formula; symmetry; system; functional; remark; calculated band gap [eV]; measured
GeH6Sr; Fm-3m; -; SCAN; -; 1.47; -
H5IrSr2; I4mm; -; PBE0; -; 1.89; -
Ba2NbIrO6; Fm-3m; -; DFT (LDA); -; 1.36; -
Ca2Al3Ga5; Pm; -; r2SCAN+SOC; -; 0.00; -
C11H7AuIN; P-1; at p = 4 GPa; PBEsol+D3(BJ); -; 2.19; -
Ag3Ta5; C2/m; +0.8% (010) biaxial strain; DFT (LDA); -; 0.00; -
NiSi4Ta2Ti; Pmm2; at p = 6 GPa; DFT-HSE06; -; 0.00; -
CrSb2Ti6; Amm2; at p = 6 GPa; DFT-PBEsol; -; 0.00; -
ordered Sn0.25Si0.25Ge0.5; Pmm2; -; DFT-PBEsol; -; 0.00; -
BCaO5Sb; P3121; -; r2SCAN0; -; 4.27; -
BiO2SbSe; Cmmm; -1.5% (001) biaxial strain; DFT-HSE06; -; 0.38; -
cinnabar (HgS); -; at p = 2 GPa; HSE06+D3; doubtful: two programs disagree under rev-vdW-DF2; 2.07; HgS (red HgS, P3121) at ambient pressure: band gap = 2.1 eV
Cu3NbSe4; I-42m; -; DFT-r2SCAN; -; 0.34; Cu3NbSe4 (P-43m): band gap = 2.13 eV (optical)
Cu3La2O6Y; C2/m; (001) in-plane biaxial strain of +3%, no out-of-plane cell relaxation; DFT-HSE06; -; 3.89; -
HfK2Li2Te4; C2/m; -; DFT-r2SCAN; -; 0.74; -
tetrataenite (FeNi); -; uniaxially strained by +3% along [100]; DFT-r2SCAN; not the ground state; 0.00; -